formula & space group & case & experimental value & method & remark & result \\
\hline
MoO3 & P63 & +2.4% isotropic strain within the (10-10) plane & unstrained MoO3 (Pnma): band gap 2.9 eV & B1WC & - & calculated band gap 3.55 eV \\
CuSeO3 & P-1 & at 4 GPa & CuSeO3 (phase not stated) at ambient pressure: band gap 3.9 eV & GW (G0W0 from HSE06) & not the ground state & calculated band gap 4.61 eV \\
MgZn2Cd2Te5 & P1 & - & - & r2SCAN meta-GGA & - & energy of formation -0.66 eV per atom \\
TiZrSnS6 & Cm & -1.6% isotropic strain within the (001) plane & - & MACE-MPA-0+D3(BJ) (machine-learned potential) & - & energy relative to the unstrained cell 3.873 meV/atom; mean in-plane stress, positive in tension -1.917 GPa \\
Rb2AuF & R-3m & - & - & WC & - & volume 29.2 Å³ per atom \\
MoN & P63/mmc & -1.2% isotropic strain within the (11-20) plane & - & SevenNet-0 (machine-learned potential) & - & energy relative to the unstrained cell 4.839 meV/atom; mean in-plane stress, positive in tension -6.322 GPa \\
HfTiRuPtSb2 & Cc & uniaxial strain ∥ [010]: +1.6% & - & GGA-PBEsol & - & volume 20.0 Å³ per atom \\
Rb2AgNbO4 & I-4 & - & - & optB86b-vdW & - & calculated band gap 2.17 eV \\
TiIrGa5 & P4/mmm & - & - & PET-OMat-S (machine-learned potential) & - & shear modulus (Hill average) 37.72 GPa; Young's modulus (Hill average) 100.9 GPa; elastic constant C11 166.4 GPa; elastic constant C12 58.78 GPa; elastic constant C13 80.75 GPa; elastic constant C33 159.8 GPa \\
Zn3CdO2S2 & C2 & +3% biaxial strain in the (001) plane, other dimensions held & - & r2SCAN meta-GGA & - & energy relative to the unstrained cell 18.55 meV/atom; mean in-plane stress, positive in tension 5.715 GPa \\
VWS2Te2 & P3m1 & - & - & r2SCAN meta-GGA & - & calculated band gap 0.00 eV \\
CsKRb2Li4Te4 & I4mm & - & - & r2SCAN+D4 & - & static permittivity 8.1 \\
Ga2FeAsS3 & Cm & - & - & r2SCAN meta-GGA & not the ground state & density 3.829 g/cm³; mean distance to the nearest neighbour 2.275 Å; lattice constant a 12.84 Å; lattice constant b 3.797 Å; lattice constant c 6.600 Å; β of the conventional cell 98.97 ° \\
Be2Sn2P3Bi & C2 & - & - & LAK & - & calculated smallest direct gap 0.847 eV \\
Hf2ZrN2 & R3m & - & - & r2SCAN meta-GGA & - & volume 14.2 Å³ per atom \\
V4Se4BrCl3 & Cm & - & - & r2SCAN+D3(BJ) & - & net moment 0.67 μB per atom \\
Sr2SiAl7 & P-4m2 & - & - & DFT-LDA & - & energy of formation -0.22 eV per atom \\
Au2SiSe3 & Cc & - & - & PET-OMat-S (machine-learned potential) & - & volume 26.7 Å³ per atom \\
monoclinic HfO2 & - & at 2 GPa & HfO2 (P21/c) at ambient pressure: volume 11.53 Å³/atom (diffraction) & r2SCAN meta-GGA & - & volume 11.3 Å³ per atom \\
Na3TeF & Pm-3m & - & - & DFT-LDA & - & static permittivity 9.8 \\
Na2TiTeO6 & R3 & -2.4% biaxial strain in the (0001) plane & - & GLLB-SC & - & calculated band gap 5.43 eV \\
AlBAs2 & R3m & uniaxial strain ∥ [1-100]: -3% & - & r2SCAN meta-GGA & without LO-TO splitting & top optical phonon 641 cm⁻¹ \\
TiAg2 & I4/mmm & - & - & GGA-PBEsol & - & volume 16.4 Å³ per atom \\
La2Ir2Cu & Immm & - & - & r2SCAN meta-GGA & - & volume 21.4 Å³ per atom \\